{"compound": "artroeite (AlF3H2O2Pb)", "observed": "density 5.36 g/cm³ (artroeite, single crystal, specific gravity)", "method": "r²SCAN+rVV10", "density ρ [g/cm^3]": 5.58, "signed distance to the hull of all other phases (positive above) [meV per atom]": -14, "cohesive energy per atom [eV per atom]": 4.67}
{"compound": "LaN2Th", "space_group": "P4/mmm", "system": "(110) surface", "method": "r2SCAN", "surface energy [J/m²]": 0.91}
{"compound": "ScTaN2", "space_group": "P63/mmc", "system": "(10-12) surface", "method": "PBE", "E_vac − E_F [eV]": 3.98}
{"compound": "Cs2F4Hg", "space_group": "I4/mmm", "method": "r2SCAN", "remark": "or more", "largest principal effective mass of holes [m0]": 50}
{"compound": "sample of ZnTe grown at 1000 °C (anion share 0.66) with 10^18.62 As and 10^18.5 Al dopant atoms per cubic centimeter", "method": "Our DFT code (r²SCAN)", "remark": "in holes, at the solubility limit", "log10 of the maximum achievable doping in cm⁻³": 20.04}
{"compound": "Al3BC3", "space_group": "P63/mmc", "method": "HSE06", "calculated minimum direct band gap [eV]": 3.23}
{"compound": "CN/3C-SiC(111) (C face, ε = −1%)", "method": "Our DFT code (r²SCAN)", "ionization potential (IP) [eV]": 11.6, "electron affinity χ_s [eV]": 9.97}
{"compound": "Si: silicon with 3 B, 1 N and 1 H added, and 3 Si removed, in charge state −2, structure 1097fb", "method": "Our DFT code (PBEsol)", "E − E_start [eV]": -0.09}
{"compound": "C2K", "space_group": "P6_3/mmc", "method": "r²SCAN+rVV10", "density ρ [g/cm^3]": 1.48, "signed distance to the hull of all other phases (positive above) [meV per atom]": 7, "cohesive energy per atom [eV per atom]": 5.47, "density of states at the Fermi energy [per eV per atom]": 0.39}
{"compound": "CaHf2Pt2", "space_group": "I4/mmm", "system": "spin-restricted", "method": "r2SCAN", "density ρ [g/cm^3]": 12.76, "cohesive energy per atom [eV per atom]": 6.15, "density of states at the Fermi energy [per eV per atom]": 0.61}
{"compound": "Ca3Mg2Sb2Te2", "space_group": "R-3m", "method": "r2SCAN", "density ρ [g/cm^3]": 4.06, "signed distance to the hull of all other phases (positive above) [meV per atom]": 5, "cohesive energy per atom [eV per atom]": 3.49}
{"compound": "tetragonal ErO4P", "method": "r2SCAN", "density ρ [g/cm^3]": 6.25, "signed distance to the hull of all other phases (positive above) [meV per atom]": -183}
{"compound": "NaHf3P4", "space_group": "R-3m", "system": "(0001) surface", "method": "r2SCAN", "surface energy [J/m²]": 0.66}
{"compound": "O12Sr4Te2Ti", "space_group": "P4/m", "method": "r2SCAN", "density ρ [g/cm^3]": 5.66, "signed distance to the hull of all other phases (positive above) [meV per atom]": 38, "cohesive energy per atom [eV per atom]": 5.13}
{"compound": "antifluorite Ir2P", "system": "(100) surface, same facet, different termination", "method": "PBE", "surface energy [J/m²]": 1.84}
{"compound": "CrO5V", "space_group": "Cm", "method": "r²SCAN+U", "remark": "the magnetic order is undecided", "largest site-resolved magnetic moment [μB]": 0.80, "magnetisation μ_0M [T]": 0.13, "energy of the lowest non-ferromagnetic order relative to the ferromagnetic state [meV per magnetic atom]": 0.0}
{"compound": "SnS, doped with 10^20.4 cm⁻³ Tl, grown at 700 °C with anion share 1 and 10^−2.5 bar of hydrogen, annealed at 275 °C", "method": "VASP (PBEsol)", "remark": "hydrogen from H2 or its compound with the anion, whichever gives it the lower chemical potential", "log10 of the hole concentration in cm⁻³": 20.44, "log10 of the compensating charge concentration in cm⁻³": 15.84, "dopant chemical potential relative to saturation [eV]": -0.259}
{"compound": "crystal of germanium grown at 750 °C with gallium impurities at a density of 10^17.9 cm⁻³", "method": "VASP (PBEsol with hybrid band edges)", "log10 of the hole concentration in cm⁻³": 17.90, "dopant chemical potential relative to saturation [eV]": -1.07}
{"compound": "BaAu", "space_group": "P63/mmc", "method": "PBE", "formation energy per atom [eV per atom]": -0.70}
{"compound": "Ni2SnY5", "space_group": "I4/mcm", "system": "interstitial hydrogen atom (H_i)", "method": "r2SCAN", "binding energy E_b of one inserted H atom [eV]": 1.18, "ΔV on adding one H atom [Å3]": -0.3, "net spin moment change of the simulation cell after inserting one hydrogen atom [μB]": -0.73}
{"compound": "HfSe2Tl", "space_group": "P3m1", "method": "r²SCAN+rVV10", "atomic volume [Å³ per atom]": 27.0}
{"compound": "RuAl alloyed with 3% Ta occupying Al sites", "method": "VASP (PBEsol), unrelaxed", "APB energy on the glide plane [mJ/m²]": 1041, "energy per unit area of an APB on the cross-slip plane [mJ/m²]": 1357, "relative lattice constant change Δa/a due to the solute [%]": 0.385}
{"compound": "CuZn3Te4", "space_group": "P63mc", "method": "PBE", "net magnetic moment μ [Bohr magnetons per atom]": 0.00}
{"compound": "AcPtSi", "space_group": "P6_3/mmc", "system": "(0001) surface", "method": "r2SCAN", "E_vac − E_F [eV]": 1.84}
{"compound": "La2MgNi2", "space_group": "P4/mbm", "method": "r2SCAN", "atomic volume [Å³ per atom]": 22.6}
{"compound": "defect chalcopyrite Al2Se4Zn", "observed": "band gap 3.52 eV (13 K, optical energy gap), density 4.37 g/cm³ (chalcopyrite type)", "method": "HSE06+D3", "calculated minimum direct band gap [eV]": 3.46, "density ρ [g/cm^3]": 4.49, "signed distance to the hull of all other phases (positive above) [meV per atom]": 20}
{"compound": "AuLi2Sn", "space_group": "F-43m", "system": "(210) surface", "method": "r2SCAN", "surface energy [J/m²]": 0.86}
{"compound": "NaTe2Y", "space_group": "R-3m", "method": "r²SCAN+rVV10", "atomic volume [Å³ per atom]": 31.1}
{"compound": "O8P2PbTh", "space_group": "I-4m2", "method": "r2SCAN", "formation energy per atom [eV per atom]": -2.76}
{"compound": "AlGaS2Se", "space_group": "P-3m1", "system": "(0001) surface", "method": "r²SCAN+rVV10", "IE (semilocal DFT) [eV]": 7.43, "electron affinity χ from a semilocal functional [eV]": 5.34}
{"compound": "Al-doped 4H-SiC (10^17.4 cm⁻³) grown at 1200 °C with an anion share of 1", "method": "VASP (PBEsol with hybrid band edges)", "remark": "an upper limit", "log10 of the compensating charge concentration in cm⁻³": 12}
{"compound": "AgTe", "space_group": "Fm-3m", "system": "(111) surface", "method": "r2SCAN", "E_vac − E_F [eV]": 5.14}